fluorite-type cobalt disilicide in Fm-3m (under biaxial strain of -3% in the (001) plane) was studied in GGA-PBEsol, where its V/N equals 12.3 Å^3/atom. Experiment gives unstrained CoSi2 (Fm-3m) a volume of 12.87 Å³/atom (diffraction).
Mo3Se2Te6W in P3m1 (ε = +1.5% along [0001], all other strain components zero) was studied in rVV10, where its strain energy equals 0.830 meV per atom and its uniaxial stress σ (positive in tension) equals 0.668 GPa.
Within PW91, Cd2STe in P3m1 (remark: doubtful: the gap is so narrow that the bands may be crossed or inverted) is found to have a calculated minimum vertical band gap of 0.070 eV.
Within GGA-PBEsol, BiSbTe3 in R3m is found to have a V/N of 31.4 Å^3/atom.
Within PET-OMat-S (machine-learned potential), W2MoSi6 in C222 (+1% biaxial strain in the (001) plane) (remark: without LO-TO splitting) is found to have a highest phonon wavenumber at q = 0 (without LO–TO splitting) of 414 cm^-1.
Within GGA-PBEsol, LaLuO6ScY in R3 is found to have a V/N of 15.6 Å^3/atom.
BiPb2S6Sb in C2/m was studied in GGA-PBE (remark: doubtful), where its density of states within about 0.2 eV of the Fermi energy equals 0.188 states/eV per atom.
Within GGA-PBEsol, BNbSiZr in R3m (using the ZrNbCSi cell parameters) is found to have a density of states within about 0.2 eV of the Fermi energy of 0.366 states/eV per atom and an average band velocity magnitude at EF of 4.351 10⁵ m/s.